DFT results

Calculations on pseudowollastonite-type SrGeO3 (space group C2/c) with perturbation theory (r2SCAN) yield an electronic dielectric constant supplied to AMSET of 2.9.
With r2SCAN+rVV10, we obtain for monoclinic MgAs2 (space group P2_1/c, No. 14) a theoretical direct band gap of 0.66 eV.
With r²SCAN, we obtain for Zr3TiO8 (space group I-42m) a r2SCAN electronic dielectric constant of 5.25.
Calculations on an orthorhombic SrLaCuS3(001) slab (space group Pnma, No. 62) with r²SCAN yield a specific surface energy of 0.71 J/m^2.
With r²SCAN, we obtain for orthorhombic Er2Ir3Sn5 (space group Cmc2_1, No. 36) a ρ of 11.98 g/cm³, an E_hull (compound itself excluded from the hull) of -9 meV atom⁻¹ and a DOS at EF of 0.40 per eV per atom.
Calculations on cubic Mg2Ge with r²SCAN yield a compression modulus of 56 GPa. Measurements on it find a bulk modulus of 54.6 GPa (single crystal, from measured single-crystal elastic constants).
With HSE, we obtain for monoclinic CaThNb2O8 (space group C2, No. 5) a theoretical direct band gap of 5.57 eV, a bandgap calculated with spin–orbit coupling (SOC) of 5.29 eV, a ρ of 6.24 g/cm³ and an E_hull (compound itself excluded from the hull) of 4 meV atom⁻¹. Experiment gives CaThNb2O8 (monoclinic, C2/c) a density of 6.18 g/cm³ (powder).
Calculations on the (210) surface of Co2MnSn (space group Fm-3m) with r2SCAN+rVV10 yield a specific surface energy of 2.21 J/m^2.
With an index that was given by hand, we obtain for tetragonal Cr8Rh (space group I4/mmm, No. 139) (gap: HSE06) (remark: with an index that was given by hand) a mask's best-focus shift between two pitches of 12.0 nm, a thickness giving an optical density (OD) of 3 at a wavelength of 193 nm of 54 nm, a contrast of the reticle's dense line/space pattern of 93.0 %, a 193 nm refractive index (RI) of the film of 1.15 and a 193 nm k value of the film of 2.08.
Calculations on hexagonal Sc5Ge3 (space group P6_3/mcm, No. 193) with anisotropic Eliashberg theory in r2SCAN yield an anisotropic Eliashberg Tc (r2SCAN, with any spin-orbit correction) of 0.0 K.
With r2SCAN+rVV10, we obtain for cubic Mg3ZnSe4 (space group P-43m, No. 215) a ρ of 3.75 g/cm³, an E_hull (compound itself excluded from the hull) of 31 meV atom⁻¹ and an energy of cohesion of 3.52 eV/atom.
With r2SCAN+rVV10, we obtain for tetragonal Pt7InSb2 (space group I4/mmm, No. 139) a magnetic moment per atom of 0.00 μB/atom.